{"compound": "hexagonal cadmium telluride", "expt.": "CdTe (F-43m): volume 34.01 Å³/atom (diffraction)", "method": "rev-vdW-DF2", "volume [Å3/atom]": 35.4}
{"compound": "wurtzite ZnSe", "space_group": "P63mc", "expt.": "volume 22.39 Å³/atom (diffraction)", "method": "r2SCAN meta-GGA", "volume [Å3/atom]": 22.6}
{"compound": "Zn4InGaO7", "space_group": "P6_3/mmc", "system": "under biaxial strain of -2.4% in the (0001) plane", "method": "MACE-MPA-0 (machine-learned potential)", "volume [Å3/atom]": 12.0}
{"compound": "iron(III) tantalate", "space_group": "F222", "system": "+1.6% [100] uniaxial strain", "method": "PET-OMat-S (machine-learned potential)", "volume [Å3/atom]": 12.9}
{"compound": "V3Pb", "space_group": "P63/mmc", "system": "-1% biaxial strain in the (0001) plane", "expt.": "unstrained V3Pb (Pm-3n): volume 15.04 Å³/atom (diffraction)", "method": "r2SCAN meta-GGA", "volume [Å3/atom]": 15.9}
{"compound": "TaCo2Ag", "space_group": "Fm-3m", "method": "PET-OMat-S (machine-learned potential)", "volume [Å3/atom]": 13.7}
{"compound": "CuPt-ordered In2PAs", "space_group": "R3m", "method": "r2SCAN meta-GGA", "volume [Å3/atom]": 27.1}
{"compound": "InGa5N4As2", "space_group": "Cm", "system": "+1.5% [010] uniaxial strain", "method": "DFT (PBEsol)", "volume [Å3/atom]": 15.3}